Computed values

Measurements on RbSbS2 (P1) find a volume of 29.52 Å³/atom (diffraction). RbSbS₂ (C2/c) was studied in r2SCAN+rVV10, where its volume equals 31.6 Å^3/atom.
Within perturbation theory (r2SCAN), NbSeBr₃ (P2/c) is found to have an electronic dielectric constant supplied to AMSET of 5.4.
Within r²SCAN, Tm₂GaSi₃ (Imm2) is found to have a formation energy from the elements of -0.58 eV per atom.
Within r²SCAN, the NbW₃(110) surface (Pm3̄n) is found to have a work function φ of 4.60 eV.
Cu₅Si₃ (P6₃/mcm) was studied in r²SCAN, where its volume equals 12.7 Å^3/atom.
Within r²SCAN, FeOs₂GaAlSi₃ (P1̄) is found to have a shear modulus of elasticity of 122 GPa and an E of 305 GPa.
Within r²SCAN, NaCaPbInSe₄ (Imma) is found to have a formation energy from the elements of -1.19 eV per atom.
Within r²SCAN, the Rb₃ReO₅(102̄) surface (P2₁/c) is found to have a surface energy per unit area of 0.23 J/m2.
Within r2SCAN+rVV10, Ba2AgBi (Amm2) is found to have a formation energy from the elements of -0.73 eV per atom.
Mg3Sc4O8 (R-3m) was studied in r²SCAN, where its formation energy from the elements equals -3.17 eV per atom.
Within r2SCAN+rVV10, ordered Hg₀.₇₅Zn₀.₂₅S (P3₁21) is found to have a net spin moment of 0.00 μ_B/atom.
Sc₃Se₄ (I4/mmm) was studied in r²SCAN, where its calculated energy band gap equals 0.00 eV.